First-principles data

TiTaNb2N4 (P4/mmm)
functional: DFT-PBEsol
volume: 10.2 Å³ per atom

Co2OS (P-6m2), at p = 5 GPa
functional: BLYP
volume: 10.7 Å³ per atom

Cs2LiVO4 (Cmc21), (001) biaxial strain, ε = -2%
functional: DFT-PBEsol
volume: 18.0 Å³ per atom
experiment: unstrained Cs2LiVO4 (Cmc21): volume = 19.02 Å³/atom (diffraction)

Sn2SbS2I3 (Cmc21)
functional: rev-vdW-DF2
volume: 31.9 Å³ per atom

Er4NiGe (P4/mcc)
functional: DFT-PBE
volume: 24.2 Å³ per atom

GST124 (R-3m), (10-10) biaxial strain, ε = +0.5%
functional: DFT-PBE
volume: 31.0 Å³ per atom

ScAu2FeO4 (C2/m), (001) biaxial strain, ε = -0.5%
functional: DFT-PBE
volume: 13.4 Å³ per atom

wurtzite zinc(II) selenide
functional: DFT-PBE
volume: 23.7 Å³ per atom
experiment: volume = 22.39 Å³/atom (diffraction)

semi-Heusler CuMnSb
functional: WC
remark: not the ground state
volume: 17.9 Å³ per atom

Hf2GeSiO8 (I-4), (100) biaxial strain, ε = -1%
functional: MACE-MPA-0 (machine-learned potential)
volume: 10.1 Å³ per atom

MnFePtPd (P4mm)
functional: DFT-r2SCAN
remark: not the ground state
volume: 14.6 Å³ per atom

LiIn3 (Pm-3m)
functional: MACE-MPA-0 (machine-learned potential)
volume: 23.8 Å³ per atom

Pb2HfZrO6 (P4mm), (110) biaxial strain, ε = +0.8%
functional: DFT-r2SCAN
volume: 14.5 Å³ per atom

Li2MnFeO4 (P2), (001) biaxial strain, ε = -1.5%
functional: PET-OMat-S (machine-learned potential)
volume: 9.3 Å³ per atom

wurtzite mercuric telluride
functional: PBE+D3(BJ)
volume: 35.0 Å³ per atom
experiment: HgTe (F-43m): volume = 33.70 Å³/atom (diffraction)

In2GaAl3P2N4 (P1), (001) biaxial strain, ε = +2.4%
functional: DFT-PBE
volume: 15.6 Å³ per atom